First-principles data

## CdBi2 (P6/mmm)
GGA-PBE results
ρ: 9.578 g/cc
mean distance to the closest neighbouring atom: 3.283 Å
lattice parameter a: 5.654 Å
cell length c: 3.321 Å
mean Cd-site bond distance (CN = 14): 3.614 Å

## Al4ZrC4 (P-3m1)
BLYP results
density of states within about 0.4 eV of the Fermi energy: 0.119 states/eV per atom

## ordered Mg0.5Zn0.5O (R-3m)
PBEsol+D3 results
calculated lowest direct band-gap energy E_dir: 2.418 eV
measured: Mg0.5Zn0.5O (alloy, P63mc): band gap 4.5 eV (film)

## ordered Sn0.5Ge0.5 (P63mc), -1.2% biaxial strain in the (11-20) plane
PET-OMAD-S (machine-learned potential) results
lowest Γ-point phonon frequency excluding acoustic modes (imaginary reported as negative): 33.08 cm⁻¹

## Cu2SnS3 (Cm), +2% uniaxial strain along [100]
SevenNet-l3i5 (machine-learned potential) results
mean atomic volume: 20.8 A^3/atom
measured: unstrained Cu2SnS3 (Cc): volume 20.11 Å³/atom (diffraction)

## CsCl-type NiAl, +4.5% shear strain between [110] and [001]
GGA-PBEsol results
density of states within about 0.2 eV of the Fermi energy: 0.411 states/eV per atom
Fermi velocity averaged over the Fermi surface: 7.318 10⁵ m/s
E_strained − E_unstrained: 9.404 meV per atom
shear stress: 5.730 GPa

## ordered Ge1.5Sn1.5N4 (Pm)
TPSS results
calculated E_gap: 0.95 eV

## Pb2ZrTiO6 (P4mm)
revPBE results
remark: doubtful: it relaxed to a cell whose proportions differ from the given one's by over 8%
mean atomic volume: 15.3 A^3/atom

## Cr2S3 (R-3)
r²SCAN results
remark: doubtful: it includes the strain energy of another functional's geometry
E_form: -0.97 eV/atom
measured: Cr2S3 (phase not stated): formation enthalpy -432.3 kJ/mol (298.15 K)

## α-MnTe (P63/mmc), spins alternating (10-10) planes
GGA-PBE results
magnetization M: 0.00 Bohr magnetons per atom

## Sn3HfTi2O9 (P4mm)
GGA-PBE results
remark: doubtful
cell length c: 13.98 Å

## SrV2Al2O7 (P1)
r²SCAN results
highest spin moment of any atom: 1.820 μB

## AuIn (Pm-3m)
PBE+D3(BJ) results
remark: doubtful: it includes the strain energy of another functional's geometry
E_form: -0.08 eV/atom
measured: AuIn (phase not stated): formation enthalpy -10.8 kcal/mol (298.15 K)

## zinc-blende AlAs (F-43m)
MACE-MPA-0 (machine-learned potential) results
remark: without LO-TO splitting
ω_max(Γ): 330 cm⁻¹
measured: highest zone-centre phonon 363 cm⁻¹ (zinc blende, Raman)

## ordered PtNiGe0.5Si1.5 (Pm)
PET-OMat-S (machine-learned potential) results
E_form: -0.50 eV/atom

## K2NiF4-type Sr2CrO4
GGA-PBE results
mean atomic volume: 13.2 A^3/atom
measured: Sr2CrO4 (Pna21): volume 14.80 Å³/atom (diffraction)